Simulation summary

Crystal & Symmetry & Case & Theory & Volume per atom [Å3/atom] & measured \\
\hline
CrB-type tantalum monoboride & - & under biaxial strain of -0.8% in the (001) plane & PBEsol & 11.0 & unstrained TaB (Cmcm): volume 11.21 Å³/atom (diffraction) \\
LaIrAl₅ & P4/mmm, No. 123 & - & LDA & 18.7 & - \\
ordered Hf₀.₅Ti₀.₅O₂ & I4₁md, No. 109 & - & PBEsol & 11.4 & - \\
HgIn₂SnI₄ & C2/m, No. 12 & - & PBEsol & 35.3 & - \\
HfCu2In & Fm-3m & - & LDA+SOC & 15.2 & - \\
PdCuAsSe & P4/nmm, No. 129 & - & MACE-MPA-0 (machine-learned potential) & 23.0 & - \\
ordered Si₀.₃Ge₀.₇ & R3m, No. 160 & - & PBEsol & 21.9 & - \\
Au₅Sn & R32, No. 155 & - & r2SCAN & 18.4 & volume 17.88 Å³/atom (diffraction) \\
Li₂Na₂HfTe₄ & C222, No. 21 & - & PBEsol & 52.4 & - \\
TiWCoCu & Pmmm, No. 47 & - & HISS & 13.0 & - \\
In₃Sn & Pm-3m, No. 221 & - & PBEsol & 26.1 & - \\
Mo₃S₅Se & R3, No. 146 & - & rVV10 & 19.5 & - \\
Nb₅Ru & P4/mmm, No. 123 & +1.6% uniaxial deformation along [100] & HSE06 & 17.0 & - \\
AuGaSe₂ & P4₂/m, No. 84 & - & HSE06 & 34.1 & - \\
α-Ti & P63/mmc & - & EAM (force field) & 17.9 & volume 17.64 Å³/atom (diffraction) \\
ordered K₀.₇₅Rb₀.₂₅F₂ & Immm, No. 71 & - & r2SCAN+D3(BJ)-ATM & 16.7 & - \\
MgCd₂Zn₂O₅ & R3m, No. 160 & under biaxial strain of +2% in the (10-10) plane & r2SCAN+rVV10 & 13.5 & - \\
ordered MgSe₀.₅Te₀.₅ & P4/mmm, No. 123 & - & LDA & 22.9 & - \\
Sc2HfN2 & Immm & - & AM05 & 13.6 & - \\
Ti₂CO & I4₁/amd, No. 141 & - & SG4 & 9.7 & - \\
In2AlGaTe4 & P1 & - & LDA & 29.3 & - \\
Mg2MoO5 & Cmcm & - & r2SCAN+D3(BJ)-ATM & 11.7 & - \\
W₃RuCN & C2, No. 5 & - & SOGGA & 12.0 & - \\
MgTaGe & P4/nmm, No. 129 & - & PET-OMAD-S (machine-learned potential) & 18.3 & - \\